rock-salt KCl (Fm-3m), (001) face, film thickness 6.2 Å by PBE => valence band maximum below the vacuum level 6.17 eV; vs experiment: KCl (Fm-3m): ionisation energy = 8.72 eV (photoelectric threshold)
Ge5STe4 (Cm), (010) face, film thickness 6.1 Å by PBEsol => valence band maximum below the vacuum level 4.77 eV
ZrSnSSe3 (Cm), ultrathin sheet, number of layers: 1 by PBE+D3(BJ) => valence band maximum below the vacuum level 5.97 eV
HfZrO4 (I41/a), (110) surface, 7.1 Å film by PBEsol => valence band maximum below the vacuum level 5.85 eV
MgZnSSe (P3m1), (11-20) surface, 6.0 Å film by PBEsol => valence band maximum below the vacuum level 6.05 eV
MgZnO2 (P4/mmm), (110) surface, 8.4 Å film by HSE06@PBE => valence band maximum below the vacuum level 5.79 eV
Bi5SbTe9, neutral Te vacancy (V_Te) (site 7 of 9) in a sheet, 30 atoms per supercell by rev-vdW-DF2 (remark: doubtful) => valence band maximum below the vacuum level 5.06 eV
Sn3SeS5, sheet by HSE06@PBE (remark: doubtful) => valence band maximum below the vacuum level 7.03 eV
Al4TeSeS2, neutral S vacancy (V_S) (site 2 of 2) in a sheet, 32 atoms per supercell by PBEsol (remark: doubtful) => valence band maximum below the vacuum level 5.41 eV
Ag2S (Cmcm), (100) face, film thickness 7.0 Å by PBEsol => valence band maximum below the vacuum level 5.01 eV
wurtzite AlN (P63mc), (10-10) surface, 10.8 Å film by PBE => valence band maximum below the vacuum level 5.63 eV; vs experiment: AlN (P63mc): ionisation energy = 9.5 eV (air-exposed epitaxial film, unchanged after sputter and anneal, synchrotron ARUPS)
WS2 (P63/mmc), ultrathin sheet, 2L by rev-vdW-DF2 => valence band maximum below the vacuum level 5.45 eV; vs experiment: WS2 (R3m): ionisation energy = 5.74 eV (film, 1 layer)
BiSb3Te6 (Pm), ultrathin sheet, number of layers: 1 by HSE06 => valence band maximum below the vacuum level 5.27 eV
1T-HfSe2, ultrathin sheet, number of layers: 1 by r2SCAN+D3(BJ) => valence band maximum below the vacuum level 5.90 eV
Bi2Te2Se, ultrathin sheet by rSCAN => valence band maximum below the vacuum level 5.75 eV
zircon-type LaVO4, (100) face, film thickness 11.3 Å by PBEsol => valence band maximum below the vacuum level 7.02 eV
HgZn2Te3 (P3m1), (11-20) surface, 8.8 Å film by PBEsol => valence band maximum below the vacuum level 5.11 eV
tetragonal Cu2S, (001) face, film thickness 7.8 Å by r2SCAN => valence band maximum below the vacuum level 4.69 eV
Ga3NAs2 (P3m1), (11-20) face, film thickness 5.6 Å by PBE => valence band maximum below the vacuum level 4.94 eV
Ag4WO4 (I4/mmm), (110) face, film thickness 9.9 Å by revTPSS => valence band maximum below the vacuum level 4.74 eV
YNbO4 (P2/c), (001) face, film thickness 10.6 Å by PBEsol => valence band maximum below the vacuum level 7.24 eV
SrZn2AsSb (P3m1), (11-20) face, film thickness 6.5 Å by r2SCAN => valence band maximum below the vacuum level 3.96 eV
InGaAsSb (R3m), (11-20) face, film thickness 8.6 Å by PW91 => valence band maximum below the vacuum level 4.77 eV
InGa2PSb2 (Imm2), (010) face, film thickness 4.3 Å by PBE+D3 => valence band maximum below the vacuum level 4.35 eV